Simulation summary

When Al3Y2B3N8 (space group No. 6) (fixed In2Al3B3N8 cell) is calculated with LAK, the average electron effective mass is 1.35 mₑ.

When a freestanding sheet of WSeTe (under an in-plane biaxial strain of +1.5%) is calculated with Stillinger-Weber (force field) (remark: without LO-TO splitting), the highest-frequency Γ mode without LO–TO splitting is 343 1/cm.

When SrMn2As2 (space group P-3m1) (spins alternating (11-20) planes) is calculated with HSE03, the maximum local spin moment is 4.206 μ_B. When SrMn2As2 (trigonal CaAl2Si2-type, P-3m1) is measured, the ordered moment is 3.6 μB (for Mn, neutron diffraction).

We ran MACE-MPA-0 (machine-learned potential) on YMnBi2 (space group I4/mmm) (remark: without LO-TO splitting) and found that its highest-frequency Γ mode without LO–TO splitting is 173 1/cm.

When TiZrC2 (space group P4/mmm) is calculated with DFT-PBEsol, the bulk modulus B_0 is 243 GPa.

We ran DFT-PBEsol on ZrNi2GeN4 (space group No. 8) and found that its volume is 15 Å3/atom.

When RbH (space group No. 225) (fixed KH cell) is calculated with DFT-PBEsol, the average high-frequency dielectric constant is 3.192, the isotropically averaged refractive index n(λ → ∞) is 1.787 and the Δn (n_e − n_o) is 0.000.

We ran DFT-r2SCAN on Mg2TiSiO6 (space group R3) and found that its theoretical minimum direct energy gap is 3.846 eV.